## In₈IrLa₂ [Cmmm, orthorhombic], Hf dopant on a La site (Hf_{La}), 1 out of 6
GGA-PBEsol results
density of states N(E) averaged over approximately E_F ± 0.4 eV: 0.394 states/eV per atom

## MoV₃Ta₂ [R3̄m, rhombohedral]
PET-OMAD-S (machine-learned potential) results
average volume per atom: 15 Å3/atom

## Fr4ClBr3 [Pm-3m], Se substituting for Br, 1 in 12
r²SCAN results
M_tot per cell: 1 Bohr magnetons
maximum atom-resolved spin moment: 0.862 Bohr magnetons

## cubic spinel zinc germanate
mBJ results
conduction-band effective mass: 0.34 m_e

## TaPt2 [Immm], neutral H interstitial, 27-atom cell, Ta-rich
GGA-PBEsol results
formation energy: 0.4 eV

## Ag9In2Bi [P4/mmm], neutral In interstitial, 24-atom cell, from the pure elements
r²SCAN+SOC results
remark: doubtful: it includes the strain energy of another functional's geometry
formation energy: 1.8 eV

## Ba₄Zn₂As₂BiSb [Pm, monoclinic]
r²SCAN results
calculated bandgap energy: 0.6 eV

## Cu3SbS4 [Pmn21], I substituting for S (site 3 of 3), 1 in 16
PET-MAD-S 1.6 (machine-learned potential) results
energy of substitution: 0.8 eV

## Ga₃Zn₃V [R3̄m, rhombohedral], Ni dopant on a Zn site (Ni_{Zn}), 1 out of 12
HSE results
density of states N(E) averaged over approximately E_F ± 0.4 eV: 0.201 states/eV per atom

## VZr₂Hf₂S₁₀ [P3m1, trigonal]
HSE06+D3(BJ) results
remark: doubtful
calculated maximum bandgap in the neighbourhood of the Fermi energy: 0.312 eV
calculated energy gap between occupied and unoccupied states: 0.312 eV

## In₅PAs₂Sb₂ [Imm2, orthorhombic], (100) slab, film 6.6 angstroms in thickness
HSE results
calculated bandgap energy: 0.9 eV

## PdIrRu [P3m1, trigonal], (112̄0) slab, film 4.1 angstroms in thickness
PET-OMAD-S (machine-learned potential) results
surface energy σ: 2.7 J/m²

## CuNi₄ [C2/m, monoclinic]
PBEsol+DMFT results
maximum dynamically screened moment of a d shell in the paramagnetic state: 0.315 Bohr magnetons
max. instantaneous d moment: 1.032 Bohr magnetons
ratio of the quasiparticle effective mass to the band mass: 2.266

## ZnCo₂Ge [P4/mmm, tetragonal]
r²SCAN+rVV10 results
E_f: 0.0 eV/atom

## PbCdO₃ [R3̄, rhombohedral]
HSE results
calculated E_g^dir: 1.255 eV
hole eff. mass (directional harmonic avg.): 1.317 m_e

## FeZr₂Sc [Pnma, orthorhombic], W dopant on a Sc site (W_{Sc}), 12.5% W-doped
HSE results
density of states N(E) averaged over approximately E_F ± 0.4 eV: 0.740 states/eV per atom

## orthorhombic perovskite ytterbium chromite
GGA-PBEsol results
lattice parameter b: 7.408 Å
experiment: a = 5.489, b = 7.471, c = 5.183 Å (powder, X-ray diffraction, on the paper's own axes)

## ordered Ga₀.₇₅Al₀.₂₅Sb [Pm, monoclinic], In dopant on an Al site (In_{Al}), 1 out of 4
SevenNet-0 (machine-learned potential) results
energy of substitution: 0.2 eV

## Hf₃Si₂ [P4/mbm, tetragonal], Er dopant on a Hf site (Er_{Hf}) (4-fold site), 8.33% Er-doped
GGA-PBEsol results
density of states N(E) averaged over approximately E_F ± 0.4 eV: 0.853 states/eV per atom
electron spin polarization in an energy window around E_F: -21.70 %
M_tot per cell: 2.678 Bohr magnetons
maximum atom-resolved spin moment: 2.661 Bohr magnetons

## ordered Nb₃In₀.₅Ga₀.₅ [Pm3̄, cubic]
SCAN results
remark: doubtful: it includes the strain energy of another functional's geometry
E_f: -0.2 eV/atom

## MgCaBa₃ [Cmcm, orthorhombic], (001) slab, film 12.5 angstroms in thickness
r²SCAN+SOC results
vacuum work function: 2.5 eV

## CaFeIrP2 [I-4m2], neutral P vacancy, 25-atom cell, from the pure elements
DFT-LDA results
remark: doubtful: it includes the strain energy of another functional's geometry
formation energy: 3.3 eV

## Zr₂HfN [Cmc2₁, orthorhombic]
HSEsol results
calculated bandgap energy: 0.0 eV

## chalcopyrite silver gallium telluride, Lu dopant on an Ag site (Lu_{Ag}), 1 out of 8
GGA-PBEsol results
remark: doubtful
energy of substitution: -0.3 eV

## CaYSn2 [P4/mmm], As substituting for Sn, 1 in 16
r²SCAN+D3(BJ)-ATM+SOC results
density of states N(E) averaged over approximately E_F ± 0.4 eV: 0.558 states/eV per atom

## Ir₅V [Cmmm, orthorhombic], (010) slab, film 11.4 angstroms in thickness
r²SCAN results
vacuum work function: 5.1 eV

## Y2InGaAl3N7 [Cm]
PET-MAD-S 1.6 (machine-learned potential) results
average volume per atom: 13 Å3/atom

## Zn₂Hg₃SeTe₄ [Imm2, orthorhombic], neutral antisite Se on the Te sublattice (Se_{Te}) (site 4 of 4), 30-site supercell, all Δμ = 0 relative to the elemental phases
r²SCAN results
formation energy: -0.2 eV

## ordered MgSe₀.₁₂₅Te₀.₈₇₅ [Pmm2, orthorhombic]
B3LYP results
calculated bandgap energy: 3.4 eV

## SnGa₂In₂O₈ [C2/m, monoclinic], neutral antisite In on the Ga sublattice (In_{Ga}), 39-site supercell, all Δμ = 0 relative to the elemental phases
SevenNet-0 (machine-learned potential) results
remark: doubtful: it relaxed to a cell whose proportions differ from the given one's by over 8%
formation energy: 0.7 eV

## HgAg₂GeS₂Se₂ [Fmm2, orthorhombic], (110) slab, film 8.6 angstroms in thickness
HSE results
calculated E_g^dir: 1.585 eV

## Sn₂AuNi₂Sb₂ [R3̄m, rhombohedral]
SevenNet-0 (machine-learned potential) results
C44: 15.36 GPa
ν_VRH: 0.417
isotropic aggregate V_P: 3.337 km s⁻¹
transverse elastic wave velocity in the polycrystal: 1.259 km s⁻¹
Debye temperature from elastic wave velocities: 155.0 K